Computed values

When cadmoselite (CdSe) is calculated with DFT-PBE, the electronic permittivity is 7.76. When it is measured, the electronic permittivity is 6.1 (wurtzite, directional average).

We ran PBE0 on monoclinic SrHI3O9 (P21/c) and found that its volume is 15.4 Å³ per atom.

We ran RPBE on B19 TiPt and found that its magnetic moment is 0.00 μB per atom.

We ran PBEsol-1/2 on tetragonal Cu2CoSnS4 (I-42m) (structure from r2SCAN relaxation) and found that its computed least direct gap is 0.78 eV.

When orthorhombic Ba2HgS5 (Pnma) is calculated with rVV10, the formation energy is -1.24 eV per atom.

When tetragonal EuIr2Si2 (I4/mmm) is calculated with r²SCAN+D3, the volume is 16.8 Å³ per atom. As measured, EuIr2Si2 (I4/mmm) has a volume of 16.78 Å³/atom (diffraction).

When Cr2AlC MAX phase (P63/mmc) is calculated with DFT-PBEsol, the formation energy is -0.23 eV per atom.

When cubic LaB6 (Pm-3m) is calculated with revPBE+D3, the lattice constant a is 4.115 Å. Experiment gives LaB6 (Pm-3m) a = 4.156 Å (cubic hexaboride).

When GdAlO3 perovskite (Pnma) is calculated with revPBE, the volume is 10.9 Å³ per atom. In the lab, it shows a volume of 10.38 Å³/atom (295 K, diffraction).

When hexagonal Mo5Ge3 (P63/mcm) is calculated with OFR2, the volume is 15.0 Å³ per atom.

When akermanite Ca2MgSi2O7 is calculated with PBE0, the elastic constant C33 is 158 GPa, the elastic constant C44 is 23.7 GPa and the elastic constant C66 is 63.8 GPa. As measured, Ca2MgSi2O7 (P-421m) has a C33 of 151 GPa (295 K, piezoelectric resonance), a C44 of 30 GPa (295 K, piezoelectric resonance) and a C66 of 54 GPa (295 K, piezoelectric resonance).

We ran HSE06+D3 on 6H-B phase of Ba3NiSb2O9 and found that its computed band gap is 2.69 eV.

When calcium ferrite-type SrIn2O4 is calculated with DFT-r2SCAN, the volume is 13.3 Å³ per atom. As measured, SrIn2O4 (Pnma) has a volume of 13.10 Å³/atom (diffraction).

When PtAs2 (Pa-3) is calculated with DFT-HSE06, the lattice constant a is 5.980 Å. In the lab, PtAs2 (Pa-3) shows a = 5.94 Å (sperrylite, pyrite type, X-ray diffraction).

When tetragonal Na2Ti2As2O (I4/mmm) is calculated with DFT (LDA), the magnetic moment is 0.00 μB per atom.

We ran r²SCAN+U on rhombohedral Ni3TeO6 (R3) and found that its lattice constant a is 5.117 Å and its lattice constant c is 13.805 Å. Measurements on it find a = 5.103, c = 13.755 Å (diffraction).